Simulation summary

Task: estimate the DFT-r2SCAN result for AlCo2Ho2 (No. 71) (remark: 4f moments left out).
Answer: largest atomic magnetic moment 1.12 Bohr magnetons, saturation magnetization 0.00 T, absolute DOS spin polarization at E_F 0.00 % and min(E_non-FM) − E_FM -16 meV per magnetic atom

Task: estimate the DFT-r2SCAN result for V26Hf (No. 229).
Answer: largest atomic magnetic moment 1.18 Bohr magnetons, saturation magnetization 0.00 T, absolute DOS spin polarization at E_F 0.00 % and min(E_non-FM) − E_FM -36 meV per magnetic atom

Task: estimate the r²SCAN+U+rVV10 result for Ti16GdGe15O47N (No. 1) (remark: the magnetic order is undecided).
Answer: largest atomic magnetic moment 6.84 Bohr magnetons, saturation magnetization 0.08 T and min(E_non-FM) − E_FM 0.0 meV per magnetic atom

Task: estimate the DFT-r2SCAN result for AlNiAg2O4 (No. 10) (remark: the magnetic order is undecided).
Answer: largest atomic magnetic moment 0.95 Bohr magnetons, saturation magnetization 0.13 T, absolute DOS spin polarization at E_F 100 % and min(E_non-FM) − E_FM 4 meV per magnetic atom

Q: What does DFT-r2SCAN give for Ni3Mg7O10 (No. 43)?
A: The largest atomic magnetic moment is 1.60 Bohr magnetons, the saturation magnetization is 0.12 T and the min(E_non-FM) − E_FM is -43 meV per magnetic atom.

Task: estimate the r²SCAN+U result for PtNiO3 (No. 14).
Answer: largest atomic magnetic moment 1.66 Bohr magnetons, saturation magnetization 0.00 T and min(E_non-FM) − E_FM -1 meV per magnetic atom

Experiment gives Co2NbAl (Fm-3m) a saturation moment per atom of 0.338 μB (at 4.2 or 5 K). Experiment gives Co2NbAl (Fm-3m) an ordered moment of 0.67 μB (for Co).
Q: What does DFT-r2SCAN give for Co2NbAl (Cmcm)?
A: The largest atomic magnetic moment is 1.19 Bohr magnetons, the saturation magnetization is 0.44 T, the absolute DOS spin polarization at E_F is 100 % and the min(E_non-FM) − E_FM is 64 meV per magnetic atom.

Q: What does DFT-r2SCAN give for VMo3O8 (P1)?
A: The largest atomic magnetic moment is 1.31 Bohr magnetons, the saturation magnetization is 0.00 T, the absolute DOS spin polarization at E_F is 0.00 % and the min(E_non-FM) − E_FM is -48 meV per magnetic atom.

Q: What does DFT-r2SCAN give for V2La2NaKO8 (No. 11)?
A: The largest atomic magnetic moment is 0.67 Bohr magnetons, the saturation magnetization is 0.00 T and the min(E_non-FM) − E_FM is -68 meV per magnetic atom.

Task: estimate the DFT-r2SCAN result for Mn8Ge (No. 63).
Answer: largest atomic magnetic moment 3.79 Bohr magnetons, saturation magnetization 0.00 T and absolute DOS spin polarization at E_F 0.00 %

Q: What does r²SCAN+U give for K2FeGeSi2O9 (P-1) (remark: the magnetic order is undecided)?
A: The largest atomic magnetic moment is 3.15 Bohr magnetons, the saturation magnetization is 0.24 T and the min(E_non-FM) − E_FM is 0.0 meV per magnetic atom.

In the lab, Bi2CuO4 (P4/ncc) shows an ordered moment of 0.63 μB (for Cu, very low temperature).
Task: estimate the r²SCAN+U+rVV10 result for Bi2CuO4 (P-1).
Answer: largest atomic magnetic moment 0.67 Bohr magnetons, saturation magnetization 0.00 T and min(E_non-FM) − E_FM -14 meV per magnetic atom